Simulation summary

| formula | symmetry | method | compression modulus [GPa] | measured |
|---|---|---|---|---|
| Cu2PtSc3 | P-3m1, trigonal | r2SCAN meta-GGA | 112 | - |
| HoTiSi | P4/nmm | r2SCAN meta-GGA | 97 | - |
| pyrite-type GeN2 | - | r2SCAN meta-GGA | 274 | bulk modulus 284 GPa |
| B4LuNb2 | Immm, orthorhombic | r2SCAN meta-GGA | 235 | - |